First-principles data

Formula; Space group; System; expt.; Theory; Volume [Å³/atom]
Mn₃Co; Cmmm, No. 65; -; -; DFT (LDA); 10.2
Mn₂Fe₃Co₃; Pmm2, No. 25; uniaxial strain ∥ [100]: +2.4%; -; MACE-MPA-0 (machine-learned potential); 11.1
Cd₂Zn₃S₄Se; R3m, No. 160; at a pressure of 1 GPa; -; DFT (r2SCAN); 22.1
In₂CuSn; P3m1, No. 156; -; -; DFT (PBE); 23.8
Cd₂SeTe; R3m, No. 160; (0001) plane strained biaxially by -3%; -; DFT (PBEsol); 30.1
Ta5Fe4Si4; I4/m; -; -; DFT (PBE); 13.8
Ga₄Al₂SbPAs₄; C2, No. 5; -; -; PET-MAD-S 1.6+D3(BJ) (machine-learned potential); 23.0
SrBaRu₂O₆; Fm3̄m, No. 225; -; -; DFT (PBE); 12.9
YSc₃Al₂N₆; C2, No. 5; (001) plane strained biaxially by -2%; -; MACE-MPA-0 (machine-learned potential); 10.7
Ta₂WPtSi₄; Pm, No. 6; uniaxial strain ∥ [010]: +0.75%; -; PET-OMAD-S (machine-learned potential); 14.8
Rb2Te; P63/mmc; -; -; revPBE+D3(BJ); 41.7
Cd₃SeTe₂; P3m1, No. 156; uniaxial strain ∥ [0001]: -3.6%; -; DFT (LDA); 30.7
Al3B5N8; P3m1; -; -; PBE+D3(BJ); 9.9
Li2ZrF6; P-31m; -1% biaxial strain in the (0001) plane; unstrained Li2ZrF6 (P-31m): volume = 11.09 Å³/atom (diffraction); DFT (PBEsol); 10.9
GeSc₂Se₂Te₂; I4̄m2, No. 119; -; -; DFT (PBEsol); 25.1
Fe₉Pt₂Pd; P4/mmm, No. 123; (100) plane strained biaxially by +3%; -; EAM (force field); 12.0